Calculations on wurtsalt ZnZrN2 in P3m1 with HSE06 yield a formation enthalpy of -1.02 eV per atom. With HSE06, we obtain for Zn substituting for Ag in LaAgMo2O8 in I-4 (1 in 4) (remark: doubtful: the run may have ended in a false, metastable or unconverged electronic or spin state) a calculated max. energy gap near EF of 3.339 eV, a calculated HOMO-LUMO energy gap ΔEHL of 0.000 eV, a total magnetic moment per cell of 0.500 μ_B and a maximum atom-resolved spin moment of 0.240 μ_B. Calculations on a neutral Se-on-S antisite defect (site 2 of 3) in MoTaS3Se in No. 160 (24-atom cell, from the pure elements) with r2SCAN (remark: doubtful: it includes the strain energy of another functional's geometry) yield a formation enthalpy of 0.52 eV. With rev-vdW-DF2, we obtain for In2Te5 in No. 12 (remark: doubtful) a hole effective mass (harmonic mean over directions) of 0.266 m₀. With r²SCAN+SOC, we obtain for Si substituting for C (next to 4 Ta and 2 W) in WTa5C6 in No. 12 (1 in 18) a density of electronic states g(E) within roughly 0.4 eV on either side of the Fermi level of 0.339 states/eV per atom. With PBEsol, we obtain for In4ZnPd (101) in No. 123 (3.7 Å film) (remark: doubtful) a WF of 4.10 eV. With TM, we obtain for Na substituting for Sr (8-fold site) in monoclinic Sr2SiO4 (1 in 8) (remark: doubtful: it includes the strain energy of another functional's geometry) a ΔE_sub of 4.78 eV. With r2SCAN, we obtain for InCaN in No. 129 a density of electronic states g(E) within roughly 0.4 eV on either side of the Fermi level of 0.141 states/eV per atom. Calculations on Zn substituting for Mg (next to 4 Ag and 2 Mg) in Sr2Mg3Ag2 in C2/m (1 in 12) with r2SCAN yield a lattice constant a of 11.47 Å, a cell parameter along the b axis of 4.579 Å, a length of lattice vector c of 8.062 Å, a ⟨d⟩ from the doped site to its 6 NNs of 2.858 Å and a ΔV_atom/V_atom of -1.432 %. With r2SCAN, we obtain for the (11-20) surface of SrAgCu in P-6m2 (11.2 Å film) a density of electronic states g(E) within roughly 0.2 eV on either side of the Fermi level of 0.414 states/eV per atom. With r²SCAN+SOC, we obtain for LiW15 in R-3m (far pair) a density of electronic states g(E) within roughly 0.4 eV on either side of the Fermi level of 0.411 states/eV per atom. Calculations on Ag substituting for Ir in IrHf2 in No. 140 (12.5% Ag) with r2SCAN yield a density of electronic states g(E) within roughly 0.4 eV on either side of the Fermi level of 0.907 states/eV per atom. With PBEsol, we obtain for neutral interstitial H in In3RhMg2 in No. 51 (24-atom cell) a density of electronic states g(E) within roughly 0.4 eV on either side of the Fermi level of 0.305 states/eV per atom. Calculations on neutral interstitial Xe in Zr2S3 in No. 163 (40-atom cell) with revTPSS yield a density of electronic states g(E) within roughly 0.4 eV on either side of the Fermi level of 0.507 states/eV per atom. Calculations on In2Mg6N (111) in No. 225 (15.3 Å film) with HSE06 (remark: doubtful: it includes the strain energy of another functional's geometry) yield a surface energy of 0.59 J/m^2. Calculations on Te substituting for Cl in Tl2ReCl6 in Fm-3m (1 in 24) with HSE06+SOC (remark: not the ground state; doubtful: the moment doesn't fit the electron count, so bands are partly filled on this k-mesh) yield a calculated max. energy gap near EF of 0.880 eV, a total magnetic moment per cell of 6.693 μ_B, a maximum atom-resolved spin moment of 2.487 μ_B and a highest atom-resolved orbital moment mL in absolute value of 0.062 μ_B. Calculations on In3AsSSe2 (100) in No. 31 (10.3 Å film) with PBEsol yield a surface energy of 0.42 J/m^2. With LDA, we obtain for Mo2SiGe3 (010) in No. 8 (4.9 Å film) (remark: doubtful: it includes the strain energy of another functional's geometry) a surface energy of 2.28 J/m^2. With r2SCAN, we obtain for V2TiBaO8 in No. 12 an average volume per atom of 15.3 Å³ per atom. With r2SCAN, we obtain for rhombohedral Cr2Se3 in No. 148 a density of electronic states g(E) within roughly 0.4 eV on either side of the Fermi level of 0.161 states/eV per atom, a near-EF spin polarization of 87.10 % and a maximum atom-resolved spin moment of 3.237 μ_B. When it is measured, the ordered moment is 2.6 μB (for Cr, 6.5 K, quoted from the magnetic structure study of Adachi et al.). With HSE06, we obtain for Ti substituting for Ga (site 2 of 3) in Ga5InSb6 in No. 3 (1 in 10) (remark: doubtful: it includes the strain energy of another functional's geometry) a ΔE_sub of 0.72 eV. Calculations on a neutral Ta vacancy in TaSe2H in No. 160 (28-atom cell) with LDA (remark: doubtful) yield a total magnetic moment per cell of 0.326 μ_B and a maximum atom-resolved spin moment of 0.052 μ_B. With MACE-MPA-0 (machine-learned potential), we obtain for the (10-10) surface of Ta2Co3Si in P63/mmc (4.2 Å film) a surface energy of 2.85 J/m^2. With PBEsol, we obtain for Cu substituting for Zn in Zn2Au2Ba3P4 in No. 164 (1 in 8) a density of electronic states g(E) within roughly 0.4 eV on either side of the Fermi level of 0.134 states/eV per atom. Calculations on Sc4SiTe3 in I4/mmm with MACE-MPA-0 (machine-learned potential) yield a bulk modulus B of 63 GPa. Calculations on Ta3Mo in P4/nmm with PBEsol yield a density of electronic states g(E) within roughly 0.4 eV on either side of the Fermi level of 1.073 states/eV per atom. Calculations on Nb substituting for Mo in MoHfSi in No. 157 (1 in 9) with r2SCAN yield a density of electronic states g(E) within roughly 0.4 eV on either side of the Fermi level of 0.818 states/eV per atom. With PBEsol, we obtain for a (10-10) film of SrPt2CuSi2 (about 11 Å thick (on the ordered crystal's own axes)) (remark: doubtful) a density of electronic states g(E) within roughly 0.2 eV on either side of the Fermi level of 0.369 states/eV per atom. Calculations on La substituting for Y (next to 2 Pt, 1 S and 3 Se) in PtY4Se2S in No. 10 (1 in 16) with PBEsol yield a density of electronic states g(E) within roughly 0.4 eV on either side of the Fermi level of 0.533 states/eV per atom. Calculations on Cu2NiCo4 (11-20) in No. 160 (4.9 Å film) with r²SCAN+rVV10 (remark: doubtful) yield a near-EF spin polarization of -51.71 %. Calculations on Cu6Ru6NbIr3 in P3m1 with r2SCAN yield a formation enthalpy of 0.08 eV per atom. Calculations on Zr8N2O (010) in No. 12 (11.5 Å film) with HSE12s yield a WF of 2.92 eV.